Compound & Space group & Case & Theory & Remark & Result & expt. \\
\hline
Y2CrN & R-3m & +3% biaxial strain in the (0001) plane, other dimensions held & DFT-HSE06 & - & DOS within ~0.2 eV of EF 0.280 states/eV per atom; degree of spin polarisation around EF 11.11 %; highest spin moment of any atom 4.430 μB; strain energy per atom 22.41 meV atom⁻¹; half-trace of the in-plane stress tensor (compression negative) 5.490 GPa & - \\
TaPt2SSe5 & P3m1 & -1.6% biaxial strain in the (0001) plane & r2SCAN+D3(BJ) & - & DOS within ~0.2 eV of EF 0.230 states/eV per atom; strain energy per atom 5.957 meV atom⁻¹; half-trace of the in-plane stress tensor (compression negative) -2.820 GPa & - \\
In2AlP3 & P-3m1 & - & DFT-HSE06 & - & DOS within ~0.2 eV of EF 0.419 states/eV per atom & - \\
Y2NiAuC & P4/mmm & - & DFT (LDA) & - & DOS within ~0.2 eV of EF 0.627 states/eV per atom & - \\
BaCrNiAs2 & I-4m2 & at 4 GPa & DFT-r2SCAN & doubtful & DOS within ~0.2 eV of EF 0.304 states/eV per atom; degree of spin polarisation around EF 94.82 %; highest spin moment of any atom 2.751 μB & - \\
CuO & P42/mmc & -2.4% uniaxial strain along [100], other dimensions held & DFT-PBEsol & - & DOS within ~0.2 eV of EF 0.558 states/eV per atom; Fermi velocity averaged over the Fermi surface 2.977 10⁵ m/s; strain energy per atom 4.794 meV atom⁻¹; applied uniaxial stress (σ > 0 for tension) -5.576 GPa & - \\
ScPt2Cd & I-4m2 & - & BEEF-vdW & - & DOS within ~0.2 eV of EF 0.382 states/eV per atom; Fermi velocity averaged over the Fermi surface 5.378 10⁵ m/s & - \\
RbLiO6 & C2/m & - & DFT (LDA) & - & DOS within ~0.2 eV of EF 1.355 states/eV per atom & - \\
Zr3Si & I4/mmm & - & DFT-HSE06 & - & DOS within ~0.2 eV of EF 0.633 states/eV per atom; Fermi velocity averaged over the Fermi surface 4.360 10⁵ m/s & - \\
NiPt & R-3m & - & PBEsol+SOC & - & DOS within ~0.2 eV of EF 1.532 states/eV per atom; highest spin moment of any atom 0.737 μB; maximum absolute m_orb over all atomic sites 0.068 μB & Ni0.5Pt0.5 (alloy, Fm-3m): ordered moment 0.28 μB (for Ni, magnetic diffuse neutron scattering) \\
YAuGa & P6_3/mmc & - & BEEF-vdW & - & DOS within ~0.2 eV of EF 0.523 states/eV per atom & - \\
TaNiAl2 & P4/mmm & - & rev-vdW-DF2 & - & DOS within ~0.2 eV of EF 0.455 states/eV per atom; Fermi velocity averaged over the Fermi surface 4.159 10⁵ m/s & - \\
Ti2AlC & R3m & - & DFT-PBEsol & - & DOS within ~0.2 eV of EF 0.349 states/eV per atom; Fermi velocity averaged over the Fermi surface 4.069 10⁵ m/s; unscreened plasma energy averaged over polarisation directions 3.545 eV; in-plane Drude plasma frequency 4.205 eV; ħω_p,c 1.526 eV; ρ0λ averaged over transport directions 18.31 10⁻¹⁶ Ω m² & - \\
ScTi3 & P6_3/mmc & - & DFT (LDA) & - & DOS within ~0.2 eV of EF 1.074 states/eV per atom & - \\
Ta2Ru & I4/mmm & - & BEEF-vdW & - & DOS within ~0.2 eV of EF 0.920 states/eV per atom; Fermi velocity averaged over the Fermi surface 3.674 10⁵ m/s; unscreened plasma energy averaged over polarisation directions 5.535 eV; in-plane Drude plasma frequency 5.937 eV; ħω_p,c 4.627 eV; ρ0λ averaged over transport directions 8.133 10⁻¹⁶ Ω m² & - \\
ZrRuGa & Imma & - & DFT (LDA) & - & DOS within ~0.2 eV of EF 1.016 states/eV per atom & - \\